Calculated properties

r²SCAN gives BaAu2F8 (I422) a density of 5.61 g/cm³, an energy above competing phases of 23 meV/atom and a cohesive energy of 3.53 eV/atom.

r2SCAN+rVV10 gives Si₄BC₄S (P3m1, no. 156) a volume of 11.1 Å³ per atom.

HSE gives RbCd(CO3)F (P-6c2) a computed least direct gap of 5.00 eV. Measurements on RbCd(CO3)F (P-6c2) find a band gap of 5.35 eV (optical absorption edge).

r²SCAN predicts that TiHfAs (I4/mmm, no. 139) has a volume of 17.2 Å³ per atom.

GGA-PBE gives Ca₂SrBr₆ (C2/m, no. 12) a net moment of 0.00 μB per atom.

r2SCAN+U predicts that KPb2FeO6 (Pm) has an energy of formation of -1.29 eV per atom.

r²SCAN gives FeCa₂O₄ (Cmce, no. 64) a volume of 11.8 Å³ per atom.

r²SCAN predicts that Hf₂Tl₃O₄F₃ (I4/mmm, no. 139) has a volume of 16.7 Å³ per atom.

r2SCAN+rVV10 gives Hg₃Tl₂Se₄ (Pnma, no. 62) an energy of formation of -0.32 eV per atom.

r²SCAN predicts that HfCs₂F₆ (C2/c, no. 15) has a computed band gap of 7.15 eV.

a learned potential gives Mg2Ni5In3 (R-3m) (pair: In Mg) a cost of the cheapest exchange of two atoms by a learned potential, in cells that it relaxed and DFT didn't of 0.24 eV and a height of the lowest other order in the smallest cells, or in any if it lies clearly below the crystal, by a learned potential, in cells that it relaxed and DFT didn't of 10 meV per atom.

r²SCAN gives Zn₂Co₂Th (I4/mmm, no. 139) a volume of 16.7 Å³ per atom.